First-principles data

Q: What does PBEsol+D3 give for orthorhombic Ba2SiS4 (barium orthothiosilicate) (space group Ama2) (remark: doubtful: it includes the strain energy of another functional's geometry)?
A: The ΔEf is -1.69 eV/atom.

Q: What does DFT (LDA) give for trigonal Sn2HfO6 (space group P-31m)?
A: The cell volume per atom is 11.9 Å³ per atom.

Task: estimate the HISS result for monoclinic Sn3Si2Ge (space group Cm).
Answer: cell volume per atom 27.0 Å³ per atom

Q: What does hybrid DFT (HSE06) give for NiAlO3 (space group R-3)?
A: The total magnetic moment per atom is 0.20 μB/atom.

Task: estimate the DFT (LDA) result for tetragonal Cs2PoBrCl5 (space group I4mm) (biaxial ε∥ = +2%, (100) plane).
Answer: calculated electronic band gap 2.63 eV

Task: estimate the DFT (LDA) result for tetragonal ordered InP0.8Sb0.2 (space group I-4) (remark: doubtful: the gap is so narrow that the bands may be crossed or inverted).
Answer: calculated electronic band gap 0.12 eV

Q: What does HISS give for In6P3AsSb2 (space group P3m1) (-0.5% uniaxial strain along [1-100])?
A: The calculated electronic band gap is 0.34 eV.

Q: What does HSE06+BSE give for orthorhombic CN (space group Pnnm)?
A: The n at 589 nm including e–h interaction is 2.287.
Experiment gives CN (Pbca) a refractive index of 1.462 (film, at 670 nm, 100 K, two-laser interferometry).

Q: What does vdW-DF-C09 give for tetragonal Al3Cu2Rh (space group P4/mmm)?
A: The electronic density of states near the Fermi level (within about 0.2 eV) is 0.351 states/eV per atom.

Q: What does DFT-PBEsol give for Cs2Mg2PAs (space group P4mm)?
A: The elastic modulus C33 is 23.82 GPa, the elastic modulus C44 is 14.03 GPa, the Poisson's ratio (Hill) is 0.186, the longitudinal sound speed in the polycrystalline material is 3.370 km s⁻¹, the vt (polycrystal) is 2.094 km s⁻¹ and the Debye temperature (elastic) is 223.7 K.

Task: estimate the MS-B86bl result for monoclinic ordered Hg0.5Zn0.5Se (space group Cm) (remark: doubtful: it includes the strain energy of another functional's geometry).
Answer: ΔEf -0.39 eV/atom

Task: estimate the hybrid DFT (HSE06) result for MnFeS2 (space group P-4m2).
Answer: total magnetic moment per atom 1.75 μB/atom

Task: estimate the hybrid DFT (HSE06) result for tetragonal GaAlSc (space group I4/mmm).
Answer: calculated electronic band gap 0.00 eV

Task: estimate the DFT-PBEsol result for monoclinic SnBa2GeO6 (space group P2_1).
Answer: min. optical phonon freq. at Γ (imag. as negative) 41.99 1/cm, average high-frequency dielectric constant 3.577 and polarization-averaged long-wavelength refractive index 1.891

Q: What does hybrid DFT (HSE06) give for tetragonal Li2KCsSe2 (space group P4mm)?
A: The calculated minimum direct band gap is 3.173 eV and the direction-averaged hole mass mh (harmonic mean) is 0.919 mₑ.

Task: estimate the r²SCAN+SOC result for tetragonal W2NbZrGe2 (space group P4mm).
Answer: ΔEf -0.30 eV/atom

Q: What does MACE-MPA-0 (machine-learned potential) give for L12 AlPt3 (-0.75% [111] uniaxial strain)?
A: The E(ε) − E(0) is 0.801 meV/atom and the uniaxial normal stress (compression negative) is -2.271 GPa.

Task: estimate the MS-PBEl result for hexagonal NbZrAs2 (space group P-6m2).
Answer: ΔEf -0.82 eV/atom

Q: What does HISS give for tetragonal AlLa2Te (space group P4/mmm) (in the La2GaTe lattice)?
A: The calculated electronic band gap is 0.00 eV.

Q: What does DFT-PBEsol give for trigonal Zn5Cd2MgS8 (space group P3m1)?
A: The compression modulus is 69 GPa.

Q: What does vdW-DF2 give for trigonal V2HfC3 (space group P-3m1)?
A: The electronic density of states near the Fermi level (within about 0.2 eV) is 0.403 states/eV per atom.

Q: What does rMS-RPBEl give for monoclinic GaCuMgSe3 (space group Cm)?
A: The average electron effective mass is 0.12 mₑ.

Task: estimate the DFT (LDA) result for Mg3ZnSeTe3 (space group R3m).
Answer: average electron effective mass 0.13 mₑ

Task: estimate the DFT-PBEsol result for Cd2HfSnO6 (space group R3) (+3% biaxial strain in the (0001) plane).
Answer: min. optical phonon freq. at Γ (imag. as negative) 66.23 1/cm, average high-frequency dielectric constant 5.229, polarization-averaged long-wavelength refractive index 2.287 and double refraction (ne − no) -0.104

Task: estimate the DFT-PBEsol result for rhombohedral NbSrO3 (space group R-3c).
Answer: ΔEf -2.93 eV/atom

Q: What does SevenNet-0 (machine-learned potential) give for orthorhombic Ca2GeSe4 (space group Ama2)?
A: The ΔEf is -1.24 eV/atom.

Q: What does r²SCAN+rVV10 give for cubic CuPdRb2F6 (space group Fm-3m) (in the Rb2PdAgF6 lattice)?
A: The total magnetic moment per atom is 0.10 μB/atom.

Q: What does rMS-RPBEl give for half-Heusler TiPtGe (space group F-43m) (+2% uniaxial strain along [111])?
A: The calculated electronic band gap is 1.00 eV.

Task: estimate the DFT (r2SCAN) result for zincblende gallium(III) nitride (space group F-43m).
Answer: modulus of rigidity (Hill average) 114.2 GPa, Hill-averaged Young's modulus 287.1 GPa, elastic modulus C11 286.1 GPa, elastic modulus C12 152.2 GPa, elastic modulus C44 163.4 GPa and highest Γ-point phonon frequency of the simulation cell 686.1 1/cm
Measurements on it find a C11 of 285 GPa (4.7 K, picosecond acoustics). Measurements on GaN (F-43m) find a Young's modulus of 293 GPa (film, Berkovich nanoindentation), a C12 of 149 GPa (film, 515 nm, 295 K, surface Brillouin scattering) and a C44 of 157.7 GPa (film, 515 nm, 295 K, surface Brillouin scattering). Measurements on GaN (P63mc) find a shear modulus of 123 GPa (isotropic average of measured elastic constants).

Q: What does DFT-PBEsol give for WRu3 (space group I4/mmm)?
A: The compression modulus is 338 GPa.

Q: What does DFT (r2SCAN) give for In6PAs5 (space group P3m1)?
A: The ΔEf is -0.38 eV/atom.

Q: What does DFT-PBEsol give for tetragonal GaPdRuHf (space group I-4m2)?
A: The electronic density of states near the Fermi level (within about 0.2 eV) is 0.273 states/eV per atom, the avg. Fermi velocity vF is 6.821 10⁵ m/s, the modulus of rigidity (Hill average) is 73.44 GPa, the Hill-averaged Young's modulus is 196.0 GPa, the elastic modulus C11 is 254.6 GPa and the elastic modulus C12 is 169.1 GPa.